formula & space group & system & theory & remark & result & measured \\
\hline
NaLi2BiBr6 & R-3 & +0.75% (0001) biaxial strain & HSE06 & - & calculated smallest direct gap 4.309 eV & - \\
SiGe7 & P-4m2 & under uniaxial strain of -3% in the [110] direction & HISS & - & calculated smallest direct gap 1.253 eV; energy relative to the unstrained cell 7.442 meV/atom; uniaxial stress, positive in tension -3.527 GPa & - \\
Rb2TeS2 & Cmc21 & +3% (001) biaxial strain & HSE06 & - & calculated smallest direct gap 1.966 eV & - \\
Ba2SrO3 & Immm & +3% uniaxial strain along [010] & DD-r²SCANH & - & calculated smallest direct gap 4.890 eV & - \\
RbO3Cl & R3m & - & RS-DDH & - & calculated smallest direct gap 9.074 eV & - \\
BeCd2Se3 & P3m1 & - & MN12-SX & - & calculated smallest direct gap 1.844 eV & - \\
Cu2GaAlO4 & P-3m1 & at 12 GPa & LDA+U & - & calculated smallest direct gap 3.074 eV & - \\
InGaAl2N4 & I-42m & +2.4% biaxial strain in the (001) plane & GW (G0W0 from r²SCAN) & - & calculated smallest direct gap 3.225 eV & - \\
alpha-Zr2N2S & - & under uniaxial strain of -0.8% in the [0001] direction & GLLB-SC & - & calculated smallest direct gap 2.702 eV & - \\
V2MoO8 & Cmm2 & +1% uniaxial strain along [001] & LDA & - & calculated smallest direct gap 1.305 eV & - \\
LaHS2 & P21/m & -1% uniaxial strain along [100] & HSE06 & - & calculated smallest direct gap 3.446 eV; energy relative to the unstrained cell 0.434 meV/atom; uniaxial stress, positive in tension -0.619 GPa & - \\
P4SeS & P-1 & - & MS0 & - & calculated smallest direct gap 0.983 eV & - \\
3R-WS2 & R3m & -1.2% uniaxial strain along [1-100] & r²SCAN+D3(BJ) & - & calculated smallest direct gap 2.030 eV & unstrained WS2 (3R, R3m): smallest direct gap = 2.06 eV (77 K, A exciton transition energy, exciton binding not added) \\
Ga3GeCN3 & Pm & - & r²SCAN & - & calculated smallest direct gap 2.454 eV & - \\
NaGeP & R3m & - & r²SCAN & - & calculated smallest direct gap 1.893 eV & - \\
LaNbO4 & I41/a & - & evGW@r²SCAN & - & calculated smallest direct gap 7.041 eV & LaNbO4 (C2/c): optical gap = 4.35 eV (from a fit that allows for excitons, at an unstated temperature, by diffuse reflectance, on a powder) \\
HgSiN2 & I-42d & lattice fixed to that of CdSiN2 & r²SCAN & - & calculated smallest direct gap 1.751 eV & - \\
Ga4SnSb2Te & I-42m & at 4 GPa & HSE06 & - & calculated smallest direct gap 1.180 eV & - \\
K4CdP2 & R-3m & - & GW (G0W0 from PBEsol) & - & calculated smallest direct gap 1.870 eV & - \\
ZrGeO4 & Cmmm & - & HSE06 & - & calculated smallest direct gap 3.071 eV & - \\
Cu3AsSe4 & I-42m & +1.6% uniaxial strain along [001], other dimensions held & HSE06 & doubtful & calculated smallest direct gap 0.362 eV & unstrained Cu3AsSe4 (I-42m): band gap = 0.88 eV (298 K) \\
KBiS2 & P-3m1 & - & AM05 & - & calculated smallest direct gap 1.737 eV & KBiS2 (alloy, Fm-3m): band gap = 1.23 eV (diffuse reflectance) \\
delafossite AgInO2 & R-3m & under uniaxial strain of +2% in the [11-20] direction & r²SCANh & - & calculated smallest direct gap 2.366 eV & unstrained AgInO2 (3-layer polytype, R-3m): smallest direct gap = 3.0 eV (powder, diffuse reflectance) \\
MgGa2Se4 & Fd-3m & lattice fixed to that of MgSc2Se4 & evGW0@r²SCAN & - & calculated smallest direct gap 1.407 eV & unstrained MgGa2Se4 (defect chalcopyrite-like, tetragonal, I-4): band gap = 2.96 eV (powder, 300 K, UV-Vis-NIR diffuse reflectance) \\
Cs3Li2Cl5 & Imm2 & - & AM05 & - & calculated smallest direct gap 5.261 eV & - \\
B4PAsSb2 & Pmm2 & - & LDA & - & calculated smallest direct gap 0.281 eV & - \\
Ga3Al2AsSb4 & Imm2 & under uniaxial strain of -0.75% in the [010] direction & AM05 & - & calculated smallest direct gap 0.271 eV & - \\
MgZnSn2As4 & I-4 & - & HSE06 & - & calculated smallest direct gap 0.945 eV & - \\
BeCdZn2Se4 & Cm & - & MGGAC & - & calculated smallest direct gap 2.692 eV & - \\
RbRhSe2 & R3m & - & HSE06 & - & calculated smallest direct gap 2.018 eV & - \\
anti-Ruddlesden–Popper Ca4As2O & I4/mmm & - & GW (G0W0 from r²SCAN) & - & calculated smallest direct gap 2.799 eV & - \\
LaSI & R-3m & - & optB88-vdW & - & calculated smallest direct gap 2.777 eV & - \\